DFT results

With r²SCAN, we obtain for Ag6ZnO8 in Fm-3m a mass density of 5.992 g cm⁻³, an avg. NN distance r_NN of 2.075 Å, an a of 9.767 Å and a mean separation ⟨d⟩ between silver and its 4 closest neighbors of 2.058 Å.
With PBEsol, we obtain for monoclinic UMo2O6 in C2/m, #12 a mass density of 7.665 g cm⁻³, an avg. NN distance r_NN of 1.996 Å, an a of 9.763 Å, a lattice constant b of 3.703 Å, a lattice parameter c of 7.395 Å and a lattice angle β of the conventional cell of 121.5 °.
With HSE06+D3, we obtain for monoclinic Hf2ZrS3Se3 in Cm, #8 a mass density of 5.904 g cm⁻³, an avg. NN distance r_NN of 2.573 Å, an a of 13.92 Å, a lattice constant b of 3.687 Å, a lattice parameter c of 8.972 Å and a lattice angle β of the conventional cell of 107.3 °.
With r²SCAN, we obtain for monoclinic ordered Sn2Ge0.5Si0.5C in Pm, #6 a mass density of 5.534 g cm⁻³, an avg. NN distance r_NN of 2.138 Å, an a of 6.448 Å, a lattice constant b of 3.933 Å, a lattice parameter c of 7.095 Å and a lattice angle β of the conventional cell of 90.82 °.
With r²SCAN, we obtain for orthorhombic Sc3RhGaAl2Sn2 in Amm2, #38 a mass density of 5.692 g cm⁻³, an avg. NN distance r_NN of 2.682 Å, an a of 4.152 Å, a lattice constant b of 12.02 Å, a lattice parameter c of 7.000 Å and a mean separation ⟨d⟩ between tin and its 9 closest neighbors of 2.918 Å.
With r²SCAN, we obtain for monoclinic Mg2ZnCd3Se4Te2 in Cm, #8 a mass density of 4.897 g cm⁻³, an avg. NN distance r_NN of 2.590 Å, an a of 22.44 Å, a lattice constant b of 4.344 Å, a lattice parameter c of 7.111 Å and a lattice angle β of the conventional cell of 90.28 °.
With PBEsol, we obtain for cubic V3CrPt12 in Im-3m, #229 a mass density of 18.29 g cm⁻³, an avg. NN distance r_NN of 2.721 Å, an a of 7.732 Å, a mean separation ⟨d⟩ between vanadium and its 12 closest neighbors of 2.729 Å and a mean separation ⟨d⟩ between chromium and its 12 closest neighbors of 2.749 Å.
Calculations on monoclinic Ti5Se2S2 in C2/m, #12 with r²SCAN yield a mass density of 4.927 g cm⁻³, an avg. NN distance r_NN of 2.507 Å, an a of 13.43 Å, a lattice constant b of 3.430 Å, a lattice parameter c of 9.314 Å and a lattice angle β of the conventional cell of 133.5 °.
With HSE06, we obtain for trigonal BaTaSbO6 in P312, #149 a mass density of 6.262 g cm⁻³, an avg. NN distance r_NN of 2.071 Å, an a of 5.359 Å, a lattice parameter c of 5.715 Å, a mean separation ⟨d⟩ between tantalum and its 6 closest neighbors of 1.993 Å and a mean separation ⟨d⟩ between antimony and its 6 closest neighbors of 1.988 Å.
With r²SCAN, we obtain for tetragonal In8Ga in I4/mmm, #139 a mass density of 7.165 g cm⁻³, an avg. NN distance r_NN of 3.149 Å, an a of 9.599 Å, a lattice parameter c of 4.972 Å and a mean separation ⟨d⟩ between indium and its 12 closest neighbors of 3.312 Å.
With r²SCAN, we obtain for triclinic ordered GaAlSTe1.5Se0.5 in P1, #1 a mass density of 4.248 g cm⁻³, an avg. NN distance r_NN of 2.363 Å, an a of 6.910 Å, a lattice constant b of 6.961 Å, a lattice parameter c of 7.036 Å and a mean separation ⟨d⟩ between selenium and its 3 closest neighbors of 2.470 Å.
Calculations on TlHgInBr3Cl3 in P1 with r²SCAN yield a mass density of 4.809 g cm⁻³, a lattice constant b of 6.955 Å and a mean separation ⟨d⟩ between bromine and its 2 closest neighbors of 2.731 Å.
With PBEsol, we obtain for Pb3Sn3Te2Se4 in Cm a mass density of 7.372 g cm⁻³, an avg. NN distance r_NN of 2.977 Å, an a of 43.25 Å, a lattice constant b of 4.345 Å, a lattice parameter c of 7.540 Å and a lattice angle β of the conventional cell of 99.98 °.
With PBEsol, we obtain for cubic ordered Hf0.75Ti0.25NiSi in P-43m, #215 a mass density of 8.461 g cm⁻³, an avg. NN distance r_NN of 2.438 Å, an a of 5.673 Å, a mean separation ⟨d⟩ between titanium and its 4 closest neighbors of 2.401 Å and a mean separation ⟨d⟩ between hafnium and its 4 closest neighbors of 2.476 Å.
Calculations on orthorhombic ordered Zr1.5Ti0.5Ge in Fmm2, #42 with r²SCAN yield a mass density of 6.759 g cm⁻³, an avg. NN distance r_NN of 2.760 Å, an a of 5.335 Å, a lattice constant b of 9.190 Å, a lattice parameter c of 9.357 Å and a mean separation ⟨d⟩ between zirconium and its 15 closest neighbors of 3.199 Å.
With r²SCAN, we obtain for monoclinic HfZrTiNi4P4 in Pm, #6 a mass density of 7.280 g cm⁻³, an avg. NN distance r_NN of 2.353 Å, an a of 6.109 Å, a lattice constant b of 3.635 Å, a lattice parameter c of 6.947 Å and a lattice angle β of the conventional cell of 90.57 °.
With r²SCAN, we obtain for Mn3FeZn2Al2 in Fmmm a mass density of 6.319 g cm⁻³, an avg. NN distance r_NN of 2.652 Å, an a of 7.490 Å, a lattice constant b of 7.511 Å, a lattice parameter c of 7.573 Å and a mean separation ⟨d⟩ between iron and its 12 closest neighbors of 2.661 Å.
Calculations on Cr3W3Os2S8 in P1 with r²SCAN yield a mass density of 9.310 g cm⁻³, an avg. NN distance r_NN of 2.306 Å, an a of 6.215 Å, a lattice constant b of 6.260 Å, a lattice parameter c of 6.333 Å and a mean separation ⟨d⟩ between tungsten and its 5 closest neighbors of 2.465 Å.
With HSE06, we obtain for rhombohedral Sr3Lu4O9 in R32, #155 a mass density of 7.407 g cm⁻³, an avg. NN distance r_NN of 2.237 Å, an a of 5.883 Å, a lattice parameter c of 24.83 Å and a mean separation ⟨d⟩ between strontium and its 3 closest neighbors of 2.497 Å.
Calculations on tetragonal MgCu2GeO4 in I-4, #82 with r²SCAN yield a mass density of 5.054 g cm⁻³, an avg. NN distance r_NN of 1.877 Å, an a of 4.603 Å, a lattice parameter c of 8.933 Å and a mean separation ⟨d⟩ between copper and its 4 closest neighbors of 2.101 Å.
Experimentally, TiGe2 (Fddd) has a density of 6.69 g/cm³ (TiSi2 type, X-ray) and a = 8.611, b = 5.031, c = 8.789 Å (powder XRD, on the paper's own axes). With r²SCAN, we obtain for C54 TiGe2 in Fddd, #70 a mass density of 6.756 g cm⁻³, an avg. NN distance r_NN of 2.619 Å, an a of 5.036 Å, a lattice constant b of 8.622 Å, a lattice parameter c of 8.745 Å and a mean separation ⟨d⟩ between germanium and its 10 closest neighbors of 2.785 Å.
Calculations on Ta2Nb2N5 in Cm with r²SCAN yield a mass density of 10.13 g cm⁻³, an avg. NN distance r_NN of 2.108 Å, an a of 9.713 Å, a lattice constant b of 4.277 Å, a lattice parameter c of 6.869 Å and a lattice angle β of the conventional cell of 134.8 °.
With HSE06, we obtain for hexagonal B4As3P in P6_3mc, #186 a mass density of 4.767 g cm⁻³, an avg. NN distance r_NN of 1.997 Å, an a of 6.623 Å, a lattice parameter c of 5.484 Å, a mean separation ⟨d⟩ between phosphorus and its 4 closest neighbors of 1.970 Å and a mean separation ⟨d⟩ between arsenic and its 4 closest neighbors of 2.061 Å.
With r²SCAN, we obtain for MgHgPb2P4 in I-4 a mass density of 5.925 g cm⁻³, an avg. NN distance r_NN of 2.567 Å, an a of 5.988 Å, a lattice parameter c of 11.93 Å and a mean separation ⟨d⟩ between lead and its 4 closest neighbors of 2.624 Å.